DFT results

When In2Bi2Te3Se2 (R-3m) is calculated with HSE06, the theoretical direct band gap is 0.62 eV.

We ran HSE06 on kesterite SnZnAg2S4 and found that its theoretical direct band gap is 1.64 eV.

We ran HSE06 on RbSbSiO5 (Pna21) and found that its theoretical direct band gap is 4.94 eV.

We ran HSE06 on CdHgSi2As4 (I-4) and found that its theoretical direct band gap is 0.97 eV, its theoretical fundamental gap including spin–orbit effects is 0.91 eV, its ρ is 5.79 g cm⁻³ and its formation energy ΔE_cp relative to the most competing phases is 10 meV per atom.

We ran HSE06 on Li2YSbS4 (C2) and found that its theoretical direct band gap is 1.34 eV, its ρ is 3.54 g cm⁻³ and its formation energy ΔE_cp relative to the most competing phases is 14 meV per atom.

When LaScS3 (Cmcm) is calculated with r2SCAN, the theoretical direct band gap is 1.33 eV.

We ran HSE06 on YLi3Sb2 (P-3m1) and found that its theoretical direct band gap is 1.35 eV, its ρ is 4.63 g cm⁻³ and its formation energy ΔE_cp relative to the most competing phases is -23 meV per atom.

When KRbAsP2 (Fmmm) is calculated with HSE06, the theoretical direct band gap is 1.18 eV.

When TiOBr2 (Imm2) is calculated with HSE06, the theoretical direct band gap is 2.71 eV.

We ran r2SCAN on Al3BC (P63/mmc) and found that its theoretical direct band gap is 1.96 eV.

When ThLa2O4F2 (P-3m1) is calculated with HSE06, the theoretical direct band gap is 6.08 eV.

We ran r2SCAN on SnCaO3 (Imma) and found that its theoretical direct band gap is 3.19 eV.

When KBeCO3F (P3) is calculated with HSE06, the theoretical direct band gap is 8.11 eV.

We ran HSE06 on AgInSiTe4 (Pc) and found that its theoretical direct band gap is 1.88 eV.

When BiOF (Pnma) is calculated with HSE06, the theoretical direct band gap is 4.07 eV. Measurements on BiOF (P4/nmm) find a band gap of 3.4 eV.

When Ba4O3(O2) (Pm) is calculated with HSE06, the theoretical direct band gap is 3.61 eV.

We ran HSE06 on Sb2BrClF4 (Pm) and found that its theoretical direct band gap is 5.26 eV.

When Rb2Ge2Se5 (C2/c) is calculated with r2SCAN+rVV10, the theoretical direct band gap is 1.99 eV.

We ran HSE06 on N-phase NbNaO3 and found that its theoretical direct band gap is 4.30 eV. When NbNaO3 (Pbcm) is measured, the smallest direct gap is 4.45 eV (295 K, spectroscopic ellipsometry).

We ran HSE06 on WSI (F-43m) and found that its theoretical direct band gap is 2.02 eV.

When OsSbP (Pmn21) is calculated with HSE06, the theoretical direct band gap is 1.62 eV.

When TiSr2GeO6 (Fm-3m) is calculated with r2SCANh, the theoretical direct band gap is 4.10 eV and the ρ is 5.74 g cm⁻³.

When ordered Hg0.5Zn0.5I2 (I-4) is calculated with HSE06, the theoretical direct band gap is 2.67 eV and the theoretical fundamental gap including spin–orbit effects is 2.32 eV.

When KGeP (R3m) is calculated with HSE06, the theoretical direct band gap is 1.83 eV.